Calculated properties

Calculations on CIF$_{3}$ in Cmc2$_{1}$ (+1.5% biaxial strain in the (010) plane) with HSE06+D3 yield a computed smallest direct gap of 4.797 eV, an energy relative to the unstrained cell of -0.317 meV/atom and a mean in-plane stress, positive in tension of 0.141 GPa.
With HSE12, we obtain for NiAs-type NbS in P63/mmc (+1.5% uniaxial strain along [1-100]) a volume of 15.3 Å³/atom. In experiments on unstrained NbS (P63/mmc), the volume is 15.42 Å³/atom (diffraction).
With optB88-vdW, we obtain for SrNbNO$_{2}$ in Ima2 a computed band gap of 1.58 eV. When SrNbNO2 (perovskite, I4/mcm) is measured, the band gap is 1.8 eV (powder, UV-vis diffuse reflectance spectroscopy).
With PBEsol, we obtain for UCdO$_{4}$ in R$\bar{3}$m (+4.5% biaxial strain in the (0001) plane) (remark: without LO-TO splitting) a highest zone-center phonon of 667 cm-1.
Calculations on GaAl3As4 in R3m (-3% biaxial strain in the (0001) plane) with PBEsol yield an energy relative to the unstrained cell of 21.72 meV/atom and a mean in-plane stress, positive in tension of -5.236 GPa.
Calculations on KLiAuAs in R3m (on the lattice of KLiTlAs) with PBEsol yield a density of states within about 0.2 eV of the Fermi level of 0.163 states/eV per atom and a mean Fermi velocity of 5.045 10⁵ m/s.
With HSE06+D3(BJ), we obtain for C$_{4}$H$_{20}$B$_{4}$Cl$_{2}$N$_{2}$O$_{6}$ in P$\bar{1}$ (at 3 GPa) a computed band gap of 5.25 eV.
With HSE06, we obtain for Sr$_{2}$NbN$_{3}$ in C2/c a volume of 17.6 Å³/atom.
With PET-OMAD-S (machine-learned potential), we obtain for ordered Cs$_{0.25}$Rb$_{0.25}$Li$_{0.5}$Br in Imm2 (+2.4% shear strain between [100] and [010]) an energy relative to the unstrained cell of 0.304 meV/atom and a shear stress of 0.132 GPa.
Calculations on GeSe2 in P41212 with LDA yield a hole mass (harmonic mean over directions) of 0.587 m_e and a median energy of the optical transitions of 3.620 eV.
Calculations on Ga$_{4}$AlInN$_{6}$ in Cmmm (+0.8% uniaxial strain along [001]) with PBEsol yield an energy relative to the unstrained cell of 0.469 meV/atom and a uniaxial stress, positive in tension of 1.878 GPa.
With revTPSS, we obtain for SnMoO$_{4}$ in I4$_{1}$md a density of states within about 0.4 eV of the Fermi level of 0.192 states/eV per atom, a spin polarisation near the Fermi level of 74.53 % and a largest spin moment on one atom of 1.747 μB.